Ga2Al3N3P2 (space group R3m) by PET-OMAD-S (machine-learned potential) => volume 14 Å³/atom
tetragonal AgCuZnGeTe4 (space group #82), +0.75% biaxial strain in the (001) plane by HSE => volume 29 Å³/atom
cubic Mg3NiO4 (space group #221) by r2SCAN+rVV10 => volume 9 Å³/atom
orthorhombic Y3NbN4 (space group #65) by r²SCAN => formation energy -1.7 eV/atom
monoclinic GaB4As5 (space group #8) by r²SCAN => formation energy -0.1 eV/atom
trigonal Mg2Pb2SSe3 (space group #156) by r²SCAN (remark: without LO-TO splitting) => highest zone-center phonon 332 cm-1
Ba2BiNbO6 (space group R-3), -2% biaxial strain in the (0001) plane by r²SCAN => calculated band gap 2.3 eV [lab value: Ba2BiNbO6 (double perovskite, R-3): band gap 2.8 eV (film, 300 K, UV-vis-NIR absorption)]
rhombohedral Cs3PS3 (space group #160), +0.75% uniaxial strain along [1-100] by DD-RSH-CAM => calculated band gap 4.3 eV
tetragonal NbAu6Ga (space group #123) by MACE-MPA-0 (machine-learned potential) => lowest optical phonon at the zone centre (negative if imaginary) 38.36 cm⁻¹
orthorhombic SrCuO2 by HSE12s => density of states within about 0.2 eV of the Fermi level 0.132 states/eV per atom
KTl2TaO4 (space group Cm) by r²SCAN => formation energy -2.0 eV/atom
hexagonal Ta2VC (space group #194) by PET-OMat-S (machine-learned potential) (remark: without LO-TO splitting) => highest zone-center phonon 646 cm-1